Computed values

According to r2SCAN0, cubic CaRbF3 has a length of lattice vector a of 4.434 angstrom. When CaRbF3 (Pm-3m) is measured, a = 4.452 Å. According to rev-vdW-DF2, hexagonal La2O2S has an E_form of -3.32 eV atom⁻¹. In experiments on it, the formation enthalpy is -1724 kJ/mol, or -3.573 eV/atom (powder, average of compiled experimental values). According to DFT-PBE, C15 Fe2Zr in #227 has a cell volume per atom of 14.5 A^3/atom. Experiment gives Fe2Zr (Fd-3m) a volume of 14.83 Å³/atom (diffraction). According to hybrid DFT (HSE06), Bi4O9B2 in #14 (remark: of the electrons alone, at long wavelengths) has a n of 2.15 and a birefringence Δn of 0.0458. At the RPA level, CdCl2-type NiCl2 in #166 (cell and atomic positions from r²SCAN+U+rVV10) (remark: from ferromagnetic fcc Ni and Cl₂ molecules) shows an E_form of -0.97 eV atom⁻¹. In the lab, it shows a formation enthalpy of -73 kcal/mol (298 K). According to BLYP, Cr3Si in Pm-3n has a spin magnetic moment of Cr of 0.00 μB. According to optB86b-vdW, W5B21 in #176 has a cell volume per atom of 8.6 A^3/atom. At the DFT-PBEsol level, rock-salt YbS shows a polycrystalline shear modulus G of 57.4 GPa, a polycrystalline Young's modulus E of 136 GPa, an aggregate Poisson's ratio of 0.185, an elastic stiffness coefficient c11 of 196 GPa, an elastic stiffness coefficient c12 of 10.0 GPa and an elastic stiffness coefficient c13 of 10.0 GPa.